Simulation summary

Q: What does DD-RSH-CAM give for the Ce_Li defect in Li2 O4 Rb2 Si1 (P1̄)?
A: The transition level above valence band (0/-1) is 7.75 eV and the transition level below conduction band (0/-1) is 0.49 eV.

Q: What does DFT (r2SCAN) give for a (0001) slab of hexagonal SmH₃ (P3̄c1) (3 H termination above H, from the bulk band edges) (remark: 4f levels left out)?
A: The electron affinity is 4.48 eV.

Task: estimate the r2SCAN+rVV10 on a learned potential's paths result for Ba vacancy (V_Ba) diffusion in Ba5 P4 (Cmce) (ion charge: 2, path: the easiest).
Answer: migration barrier 0.82 eV

Q: What does DFT (r2SCAN) give for a (201̄) slab of Fe3 Si4 (C2/m) (Si termination above Si and Fe)?
A: The tensile surface stress averaged over directions is 1.9 N/m.

Q: What does DFT (r2SCAN) give for a (021) slab of Cu3 Se2 Te2 V1 (Cmm2) (3 Cu termination above Se)?
A: The work function is 5.60 eV.

Q: What does r2SCAN+U give for a (112̄) slab of Cr1 K1 O7 V2 (P2/c) (a half layer of O termination above a half layer of O and O)?
A: The filled surface states above valence top is 0.37 eV and the tensile surface stress averaged over directions is 0.6 N/m.

Q: What does hybrid DFT (HSE06) give for Al on Hf's site next to Ta on Hf's site in HfO2 (Pca21) (remark: some electrons of Al_Hf–Ta_Hf(-5) may be the host's own; Al_Hf–Ta_Hf(-5) may not be converged)?
A: The net spin moment (charge -5) is 1 μB.

Task: estimate the r2SCAN with HSE06 band edges result for the F_O defect in orthorhombic perovskite LaScO₃ (Wyckoff position 4c at (0.47, 0.25, 0.6)) (remark: further charges may be stable).
Answer: transition level above valence band (+1/-1) 5.53 eV and transition level below conduction band (+1/-1) 0.32 eV

Q: What does DFT (r2SCAN) give for a (100) slab of Ge1 Pt1 Se1 (Pca2₁) (GeSe termination above Pt)?
A: The work function is 4.98 eV.

Task: estimate the PBE0 result for Mg on In's site next to Mo on In's site in bixbyite In2O3 (Ia-3) (remark: at or just beyond a band edge in HSE06).
Answer: transition level above valence band (+1/0) 3.13 eV and transition level below conduction band (+1/0) 0.17 eV

Task: estimate the r2SCAN with HSE06 band edges result for the Sc_Ga defect in Ga1 O6 Sc3 (R3̄) (Wyckoff site 3b, x = 0, y = 0, z = 0.5, growth conditions minimizing the defect formation energy) (remark: further charges may be stable).
Answer: formation energy with Fermi level in mid gap 0.04 eV

Q: What does r2SCAN+rVV10 with HSE06 band edges give for P vacancy in AgBiP2Se6 (R-3) (site 6c at 0 0 0.22, in the growth that favours it most) (remark: further charges may be stable)?
A: The formation energy with Fermi level in mid gap is 1.42 eV.

Task: estimate the r2SCAN with HSE06 band edges result for the N_As defect in As2 Hf2 Ir1 Rh1 (Pm) (at (0.12, 0.5, 0.88) on the 1b Wyckoff position).
Answer: zero phonon line (electron capture at charge 0) 0.35 eV, relaxation energy (electron capture at charge 0) 0.61 eV, mean phonon energy (electron capture at charge 0) 3 meV, lower bound on the Huang Rhys factor (electron capture at charge 0) 174.4 and classical barrier to nonradiative capture (electron capture at charge 0) 0.03 eV

Task: estimate the hybrid DFT (HSE06) result for the V_O defect in orthorhombic As₂O₅ (4a site at (0.1, 0.32, 0.54)).
Answer: transition level above valence band (-1/-2) 3.44 eV and transition level below conduction band (-1/-2) 0.33 eV

Task: estimate the PBE0 result for a nearest-neighbor N_O–Si_Al pair in alpha-Al₂O₃.
Answer: transition level above valence band (+3/+2) 1.00 eV, transition level above valence band (+2/+1) 1.19 eV, transition level above valence band (+1/0) 2.63 eV and transition level above valence band (0/-2) 7.67 eV

Q: What does RPA+ on HSE06's orbitals give for Si migration by the interstitial mechanism in AlAs (zinc-blende, charge 0) (remark: At the highest saddle the closed shell isn't the lowest electronic state; If the spin changes on the way, to 2 unpaired electrons, the barrier in r2SCAN could be as low as 0.52 eV)?
A: The migration barrier (in all three dimensions) is 0.64 eV.

Task: estimate the DFT (r2SCAN) result for a (010) slab of γ′-Cu₃Al (a half layer of CuAl termination above 2 Cu).
Answer: work function 4.55 eV

Q: What does r2SCAN with HSE06 band edges give for the Au_Ga defect in As1 Ga1?
A: The zero phonon line (electron capture at charge 0) is 0.90 eV, the relaxation energy (electron capture at charge 0) is 0.17 eV, the mean phonon energy (electron capture at charge 0) is 22 meV, the lower bound on the Huang Rhys factor (electron capture at charge 0) is 7.6, the classical barrier to nonradiative capture (electron capture at charge 0) is 0.79 eV and the emission peak if radiative (electron capture at charge 0) is 0.73 eV.

Task: estimate the DFT (r2SCAN) result for a (010) slab of Ca2 Ga3 Pt2 Sn1 (Cm) (Ca2 Ga3 Pt2 Sn1 termination above Ca2 Ga3 Pt2 Sn1).
Answer: tensile surface stress averaged over directions 1.7 N/m

Task: estimate the DD-RSH-CAM result for interstitial Se in Zr2SeS3 (C2/m) (remark: further charges may be stable).
Answer: transition level above valence band (0/-2) 1.34 eV and transition level below conduction band (0/-2) 0.16 eV

Task: estimate the DFT (r2SCAN) result for Al1 B1 Ca1 O4 (Ccc2).
Answer: volume 12.9 Å³ per atom
In the lab, it shows a volume of 12.89 Å³/atom (diffraction).

Task: estimate the r2SCAN+rVV10 result for a (001) slab of As2 Se2 Te1 (C2/m) (As termination above Se and Te, from the bulk band edges).
Answer: electron affinity 4.22 eV

Q: What does hybrid DFT (HSE06) give for the V_Ge defect in As1 Be2 Ge2 P3 (C2) (remark: further charges may be stable)?
A: The transition level above valence band (+1/0) is 0.25 eV and the transition level below conduction band (+1/0) is 1.23 eV.

Q: What does hybrid DFT (HSE06) give for a random alloy of CaVₓFe₁₋ₓO₃ (x = 0.5) (Pnma)?
A: The computed band gap is 1.87 eV.